Simulation summary

Within DD-RSH-CAM with spin-orbit coupling, orthorhombic Ag1 Al1 C6 Rb2 (Pmm2) is found to have a calculated band-gap energy of 5.36 eV.
Within r2SCANh, Zn3GaAlSe6 (R3) is found to have a calculated band-gap energy of 2.69 eV.
Within DFT-HSE06, monoclinic Br7 Cl1 Nb1 Si1 (C2/m) is found to have a calculated band-gap energy of 1.98 eV.
Within DFT-PBE, orthorhombic Ba2 Cu1 S4 Sc1 (Fddd) is found to have a calculated band-gap energy of 1.91 eV.
Experimentally, MnS2 (Pa-3) has a band gap of 2.0 eV (approximate value quoted from Zhou et al.). MnS2 (Pnnm) was studied in DFT-PBE, where its calculated band-gap energy equals 0.00 eV.
KTaS3 (P63mc) was studied in DFT-HSE06, where its calculated band-gap energy equals 0.79 eV.
Within PBE0, rhombohedral Hf1 O6 Sr2 Th1 (R3) is found to have a calculated band-gap energy of 6.40 eV.
Within DFT-r2SCAN, tetragonal Cu1 Eu1 F4 (I4/mcm) is found to have a calculated band-gap energy of 0.00 eV.
tetragonal Cs2 I5 Pd1 (P4/mmm) was studied in DFT-HSE06, where its calculated band-gap energy equals 0.15 eV.
monoclinic C2 S1 Sr2 (C2/m) was studied in DFT-r2SCAN, where its calculated band-gap energy equals 2.37 eV.
Cs2NiSe6 (C2/m) was studied in DFT-HSE06, where its calculated band-gap energy equals 1.33 eV.
As measured, Ag2 Hg1 S4 Sn1 (orthorhombic) has a band gap of 1.45 eV (77 K). monoclinic Ag2 Hg1 S4 Sn1 (P2/m) was studied in DFT-HSE06, where its calculated band-gap energy equals 0.00 eV.
tetragonal Cu2 Li8 O5 (I4/m) was studied in DFT-HSE06, where its calculated band-gap energy equals 3.22 eV.
In the lab, SiO2 (quartz, P3121) shows a band gap of 9.0 eV (approximate). Within r2SCAN0, α-PbO2-type SiO2 is found to have a calculated band-gap energy of 9.70 eV.
monoclinic Ba1 O2 Pb1 (Cc) was studied in DFT-HSE06, where its calculated band-gap energy equals 2.76 eV.
Within DFT-r2SCAN, orthorhombic Co2 La2 O5 (Ima2) is found to have a calculated band-gap energy of 1.27 eV.